Computed values

HfMnGe (P-62m), (10-10) surface, 17.0 Å film; r2SCAN; net magnetic moment: 0.91 μB/atom
InSbSeTe2 (R3m), sheet, 2 layers; PBE+D3(BJ); mean distance to the nearest neighbour: 2.924 Å; height between the outermost atoms: 16.43 Å; mean spacing of the layers: 9.642 Å
GeSi9C2 (P3m1, no. 156), As(Si) defect (site 2 of 9), 11.1% As doping; r2SCAN; density of states within about 0.4 eV of the Fermi level: 0.200 states/eV per atom
CsLuS2 (R-3m, no. 166), (11-20) surface, t_film = 8.1 Å; MACE-MPA-0 (machine-learned potential); surface energy: 0.46 J/m2
TiSnTe4 (P2/m, no. 10); PBE+D3(BJ); lattice constant a: 6.181 Å; lattice constant b: 3.831 Å; lattice constant c: 7.274 Å
MgCdSn2O6 (Cm, no. 8), neutral V(Sn) defect (site 2 of 2), 30-atom cell, μi = μi(pure element); PBE; formation energy: 10.38 eV
hcp Co, (0001) surface, t_film = 9.9 Å; PBEsol; density of states within about 0.2 eV of the Fermi level: 0.948 states/eV per atom; spin polarisation near the Fermi level: -67.30 %; largest spin moment on one atom: 1.699 μB
Na4PBr (R-3m, no. 166); PBE0; computed gap between filled and empty levels: 1.104 eV
Sc3In2N5 (C2/m); PET-OMAD-S (machine-learned potential); formation energy: -1.16 eV/atom
δ-HfN; LDA; bulk modulus: 303 GPa; vs measured: bulk modulus 306 GPa (rock salt, from single-crystal elastic constants)
diamond-cubic Ge (Fd-3m, no. 227), (001) surface, 5.7 Å layer with hydrogen surface passivation; r2SCAN; ionization energy: 5.27 eV
ZrO2 (Pca21), (100) surface, 10.5 Å film; rSCAN (remark: doubtful: a label or description may not fit the structure that was computed); ionization energy: 7.70 eV
Mg2SSe (R3m, no. 160), (11-20) surface, t_film = 4.1 Å; r2SCAN; electron affinity: 3.01 eV
Rb2LiFeF6 (P-3m1), (11-20) surface, 6.1 Å film; PBE; ionization energy: 5.79 eV
LT-TiPtGe; rSCAN (remark: doubtful: it includes the strain energy of another functional's geometry); formation energy: -0.96 eV/atom
GaAl5 (C2/m, no. 12); PBEsol; shortest distance between two atoms: 2.792 Å
Zn4Hg4S4Te3Se (P3m1); Stillinger-Weber (force field); volume: 26.0 Å³/atom
In3Ga3Se5Te (Cm, no. 8), two-dimensional crystal, 1L; r²SCAN+D3(BJ) (remark: doubtful); hole mass (harmonic mean over directions): 6.067 m_e
CdSbS2Br (C2/m, no. 12), (010) surface, t_film = 7.8 Å; r²SCAN+D3(BJ); ionization energy: 6.32 eV
CoSi2, (111)-oriented film, around 12 angstroms thick, outermost silicon swapped out for titanium; PBEsol; density of states within about 0.2 eV of the Fermi level: 0.788 states/eV per atom
K3Sb (P63/mmc); PET-OMat-S (machine-learned potential); volume: 44.2 Å³/atom; vs measured: volume 42.02 Å³/atom (diffraction)
FeCoPtNi (Pmmm, no. 47), Pd(Ni) defect, 12.5% Pd doping; LDA; density of states within about 0.4 eV of the Fermi level: 0.913 states/eV per atom; spin polarisation near the Fermi level: -38.06 %; net spin moment of the cell: 43.64 μB; largest spin moment on one atom: 2.886 μB
Sr4Hf4Pb4BiAs (P1, no. 1); AM05; density of states within about 0.4 eV of the Fermi level: 0.642 states/eV per atom; energy of mixing from Sr2Hf2Pb2Bi and Sr2Hf2Pb2As in the Cc structure: -8.448 meV/atom
SnSi7 (P-4m2, no. 115), P(Si) defect (site 3 of 4), 1 out of 28; PBE; substitution energy: 0.18 eV